CaRu(BO3)2 in R-3 by DFT (r2SCAN) -> computed minimum direct band gap 0.59 eV
CaPtF₆ in P-31c, No. 163 by hybrid DFT (HSE06) -> computed minimum direct band gap 4.86 eV, computed E_gap with SO coupling 4.71 eV, computed smallest direct gap including spin–orbit coupling (SOC) 4.71 eV
CsBr₃ in Pnma, No. 62 by hybrid DFT (HSE06) -> computed minimum direct band gap 3.36 eV, computed E_gap with SO coupling 3.19 eV
Na2PbPuCl8 in P2/m by hybrid DFT (HSE06) -> computed minimum direct band gap 1.20 eV
Y2Te3 in C2/m by r2SCAN+rVV10 -> computed minimum direct band gap 1.51 eV, computed E_gap with SO coupling 0.54 eV
NiTi₂O₅ in C2/c, No. 15 by GW (G₀W₀@r2SCAN) -> computed minimum direct band gap 3.27 eV, computed E_gap with SO coupling 3.08 eV, quasiparticle renormalization factor Z at the VBM 0.68, quasi-particle pole strength at the conduction band bottom 0.71
CuClF2 in P-1 by r2SCAN+rVV10 -> computed minimum direct band gap 1.06 eV
PbTiF₆ in R-3m, No. 166 by DFT (r2SCAN) -> computed minimum direct band gap 4.88 eV, computed E_gap with SO coupling 4.72 eV
Sr₃GeTe₄ in Pmn2₁, No. 31 by hybrid DFT (HSE06) -> computed minimum direct band gap 2.33 eV, computed E_gap with SO coupling 1.99 eV, computed smallest direct gap including spin–orbit coupling (SOC) 2.29 eV
vysotskite (PdS) in P4₂/m, No. 84 by hybrid DFT (HSE06) -> computed minimum direct band gap 1.06 eV, computed E_gap with SO coupling 0.86 eV, computed smallest direct gap including spin–orbit coupling (SOC) 1.07 eV; vs expt.: optical gap = 1.6 eV (at an unstated temperature), band gap = 1.6 eV
Mn₂V₃O₈ in C2/m, No. 12 by hybrid DFT (HSE06) -> computed minimum direct band gap 2.30 eV
La₃TcO₇ in Cmcm, No. 63 by DFT (r2SCAN) -> computed minimum direct band gap 0.36 eV